[DFT-PBEsol] (0 1 0) GaIn2Mg3 surface (Cmmm), film 6.8 angstroms in thickness: electron work function = 3.95 eV
[DFT-r2SCAN] Au3RbSi (R3), neutral Kr interstitial defect (Kr_i), 35-atom supercell, elemental reference states: energy of formation = 3.28 eV
[DFT-r2SCAN] Ca2LaRuO6 (Pc), S substituting for O (site 4 of 6), 1 in 24 (remark: not the ground state): unit-cell parameter a = 5.628 angstrom, b lattice parameter = 5.950 angstrom, lattice parameter c = 9.887 angstrom, average distance from the dopant site to its nearest neighbor = 2.289 angstrom, per-atom volume change ΔV/V_0 = 2.613 %
[AM05] Ni3CoGe2Si2 (Amm2), neutral vacancy on the Si sublattice (V_Si) (10-fold site), 32-atom supercell, elemental reference states (remark: doubtful: it includes the strain energy of another functional's geometry): energy of formation = 2.58 eV
[DFT-PBEsol] LuPtAl (Pnma): DOS near E_F (about ±0.4 eV) = 0.462 states/eV per atom
[DFT-r2SCAN] Ba2SiO2S2 (P2_1/m): mean atomic volume = 22.1 Å³/atom
[DFT-r2SCAN] MgLa9Sn2 (P4/mmm), neutral Mg-on-Sn antisite, 24-atom cell: DOS near E_F (about ±0.4 eV) = 1.229 states/eV per atom
[PET-OMat-S (machine-learned potential)] Zr2Ta2MoC5 (Imm2): heat of formation = -0.62 eV per atom
[DFT (LDA)] Pb4SnSSe4 (I4/m), (100) surface, 9.5 Å film (remark: doubtful: it includes the strain energy of another functional's geometry): specific surface energy = 0.50 J/m²
[DFT-r2SCAN] Sn4Mn6LaGe2 (P6/mmm) (remark: doubtful): lowest q = 0 optical phonon frequency ν_opt (minus sign if imaginary) = 73.14 cm^-1
[DFT-HSE06] CdGa2O4 (P-42m), Ge substituting for Ga, 1 in 8: computed widest band gap in the vicinity of the Fermi level = 2.829 eV, computed electronic gap between occupied and empty levels = 0.000 eV [experimental value: undoped CdGa2O4 (Fd-3m): band gap 3.5 eV (powder, diffuse reflectance)]
[r2SCAN-L] Zn2Pd3Hf3 (P6_3/mcm), In on the Pd site (In_Pd), 1 of 12 replaced: DOS near E_F (about ±0.4 eV) = 0.577 states/eV per atom
[OFR2] Al5Co4Fe (P4/mmm) (remark: doubtful: it includes the strain energy of another functional's geometry): heat of formation = -0.55 eV per atom
[DFT-r2SCAN] (10-10) Sn3Pt2RhLa3 surface (P-62m), film 13.1 angstroms in thickness: specific surface energy = 1.15 J/m²
[DFT-HSE06] wurtzite-derived ZnSiN2, Pd on the Si site (Pd_Si), 1 of 8 replaced: computed widest band gap in the vicinity of the Fermi level = 1.668 eV, computed electronic gap between occupied and empty levels = 1.380 eV, total spin moment per cell = 2 Bohr magnetons, max. atomic spin moment m_s = 0.691 Bohr magnetons
[r2SCAN+SOC] GaAu2MgBa (I-4m2), Cd on the Au site (Cd_Au), 1 of 10 replaced (remark: doubtful: it includes the strain energy of another functional's geometry): energy of substitution = 1.02 eV